DFT results

| crystal | space group | system | functional | remark | calculated smallest direct gap [eV] | expt. |
|---|---|---|---|---|---|---|
| ordered Sb₂Te₀.₇₅Se₂.₂₅ | Pm | uniaxial strain ∥ [010]: +0.5% | HSE06 | - | 0.909 | - |
| niobium iron antimonide half-Heusler | - | - | r2SCAN | - | 1.406 | - |
| silver aluminum oxide | R3m | at 4.5 GPa | HSE06@PBE | - | 3.171 | - |
| ordered Si₀.₅Ge₀.₅ | P3m1 | uniaxial strain ∥ [112̄0]: +3.6% | PBE0 | - | 1.384 | - |
| GeSiO4 | C2221 | +1% uniaxial strain along [001] | HSE06@PBE | - | 6.322 | - |
| zinc difluoride | P3₁21 | - | r2SCAN0 | - | 7.353 | ZnF2 (P42/mnm): band gap = 7.0 eV |
| Se₅S | P1 | [001] axis strained by +2%, remaining dimensions unchanged | GW (G0W0 from PBE) | - | 1.869 | - |
| CuPt-ordered In₀.₅Ga₀.₅P | R3m | (0001) in-plane biaxial strain of +1.5% | LDA | - | 0.599 | unstrained In0.5Ga0.5P (CuPt-ordered, R3m): band gap = 1.8 eV (298 K, approximate, spontaneously ordered sample) |
| ordered MgSn₀.₅Ge₀.₅N₂ | Pc | (001) in-plane biaxial strain of -1% | HSE06@PBE | - | 3.043 | - |
| SnSSe | P2₁/m | - | rVV10 | - | 0.706 | - |
| BaGeCO | P3m1 | on the lattice of PbGeCO | HSE06 | - | 1.252 | - |
| YScN₂ | P4/mmm | - | HSE06 | - | 0.957 | - |
| ordered BiTeCl₀.₅I₀.₅ | P3m1 | - | optB88-vdW | - | 1.014 | - |
| Sc₃YAl₂N₆ | C2/m | - | HSE06 | - | 1.514 | - |
| cubic ZrO2 | Fm-3m | at 6 GPa | PBEsol | - | 3.830 | ZrO2 (monoclinic, P21/c) at ambient pressure: smallest direct gap = 5.3 eV (electron energy loss spectroscopy) |
| KNa3Ga6 | I4mm | +3% biaxial strain in the (001) plane, other dimensions held | r2SCAN | doubtful: the gap is so narrow that the bands may be crossed or inverted | 0.534 | - |
| AgBP₂S₆ | - | 2D sheet, biaxially strained in plane by +0.75% | PBE0@PBE | - | 3.016 | - |
| Sr2MgWO6 | I4/m | - | LDA (VWN) | - | 2.907 | optical gap = 3.6 eV (onset of absorption, approximate) |
| GeSi₂O₆ | C222 | at the lattice parameters of SnSi₂O₆ | PBE | - | 3.562 | - |
| In₂Ga₄P₅As | Cm | uniaxial strain ∥ [100]: -1.2% | HSE06@PBE | - | 1.424 | - |
| TiO2 | P6222 | - | PBE | - | 3.438 | TiO2 (anatase, I41/amd): smallest direct gap = 3.5 eV |
| YSi2NbO8 | I-4 | +1.5% biaxial strain in the (100) plane, other dimensions held | PBEsol | - | 2.714 | - |
| hexagonal Li3Sb | P63/mmc | - | GW (G0W0 from PBE) | - | 2.646 | Li3Sb (Fm-3m): smallest direct gap = 3.1 eV (film, optical) |
| beta-lead difluoride | - | - | HSE06@PBE | - | 5.894 | band gap = 5.0 eV (CaF2 type, approximate) |
| bismuth oxide fluoride | R3̄m | (0001) in-plane biaxial strain of -3.6% | r2SCAN | - | 3.636 | unstrained BiOF (matlockite (PbFCl) type, P4/nmm): band gap = 3.6 eV |
| tetragonal SrZrO3 | I4/mcm | - | HSE06 | - | 5.227 | - |
| tetragonal germanium(IV) sulfide | I4̄2d | (110) plane strained biaxially by -1.5%, remaining dimensions unchanged | PBE+D3(BJ) | - | 2.514 | - |
| ordered W₀.₅Mo₀.₅S₀.₂₅Se₁.₇₅ | Pm | (001) in-plane biaxial strain of +4.5% | HSE06@PBE | - | 1.468 | - |
| LuGaO₃ | P6₃/mmc | uniaxial strain ∥ [11̄00]: -1.2% | PBEsol | doubtful | 2.947 | - |
| thallium hexachlorostannate | Fm3̄m | (001) plane strained biaxially by -3.6%, remaining dimensions unchanged | LDA | - | 1.341 | - |
| SnWO₅ | Pmn2₁ | - | PBE | - | 1.015 | - |
| HfSi2N4 | Cc | -2.4% uniaxial strain along [100] | PBE0@PBE | - | 3.992 | - |